Task: estimate the DFT (PBEsol) result for Ta3W2Mo3 (Imm2).
Answer: average DOS within approximately ±0.2 eV of the Fermi level 0.514 states/eV per atom

Q: What does HISS give for C2 V3 (Cmcm, no. 63)?
A: The mean atomic volume is 9.3 Å3/atom.

Q: What does MACE-MPA-0 (machine-learned potential) give for Fe2InSi (P4/mmm)?
A: The bulk modulus is 98 GPa.

Q: What does DFT (PBEsol) give for UIrSi (Pnma) (+1% biaxial strain in the (001) plane)?
A: The maximum first-shell U–neighbour separation r_max is 3.414 Å and the strain perpendicular to the (001) plane is -1.197 %.

Q: What does r2SCAN meta-GGA give for B1 C1 Co2 (P-6m2, no. 187)?
A: The average DOS within approximately ±0.4 eV of the Fermi level is 0.504 states/eV per atom.

Task: estimate the DFT (PBEsol) result for Al5 Pt4 Ta1 (P4/mmm, no. 123).
Answer: average DOS within approximately ±0.2 eV of the Fermi level 0.432 states/eV per atom

Q: What does MACE-MPA-0 (machine-learned potential) give for Ni1 Pt2 (Cmcm, no. 63)?
A: The Voigt–Reuss–Hill shear modulus is 74.26 GPa, the modulus of elasticity (Hill average) is 201.6 GPa, the Poisson's ratio νH in the Hill approximation is 0.358, the longitudinal sound velocity vl (polycrystalline) is 4.389 km/s, the S-wave velocity of the polycrystalline material is 2.066 km/s and the Debye temperature from elastic constants is 285.4 K.

Task: estimate the PET-OMat-S (machine-learned potential) result for Nb2 O6 Pd1 (C2/m, no. 12) (remark: without LO-TO splitting).
Answer: maximum zone-center phonon frequency (no LO-TO splitting) 793 cm⁻¹

Q: What does r2SCAN meta-GGA give for scheelite-type CaMoO4 (I41/a) (+1.6% biaxial strain in the (100) plane)?
A: The electron effective mass m* is 2.63 m0.

Task: estimate the revTPSS result for Ag1 B1 Cd1 Hg1 Se4 (I-4, no. 82) (under uniaxial strain of +3% in the [100] direction) (remark: doubtful: the gap is so narrow that the bands may be crossed or inverted).
Answer: calculated minimum direct band gap 0.063 eV

Q: What does WC give for Al2 C2 Mo5 N1 (R-3m, no. 166) (P = 15 GPa)?
A: The average DOS within approximately ±0.2 eV of the Fermi level is 0.883 states/eV per atom.

Task: estimate the MS-PBEl result for C1 N3 V1 Zr3 (P4/mmm, no. 123) (remark: not the ground state).
Answer: mean atomic volume 11.7 Å3/atom

Task: estimate the HSE06 hybrid DFT result for Cd1 Ge1 K2 S1 Se3 (Cm, no. 8).
Answer: mean atomic volume 27.6 Å3/atom

Q: What does SCAN+rVV10 give for Nb1 Pd1 Ta1 (P4/nmm, no. 129) (remark: doubtful: it includes the strain energy of another functional's geometry)?
A: The ΔHf is -0.28 eV per atom.

Q: What does HSE06 hybrid DFT give for brownmillerite Ba2In2O5 (ε_biax = +0.5% in the (001) plane)?
A: The calculated minimum direct band gap is 2.161 eV.
In experiments on Ba2In2O5 (Ima2), the optical gap is 2.94 eV (at an unstated temperature, by diffuse reflectance spectroscopy, on a polycrystal).

Task: estimate the AM05 result for Y2S2Te (I4/mmm) (remark: doubtful: it includes the strain energy of another functional's geometry).
Answer: ΔHf -1.58 eV per atom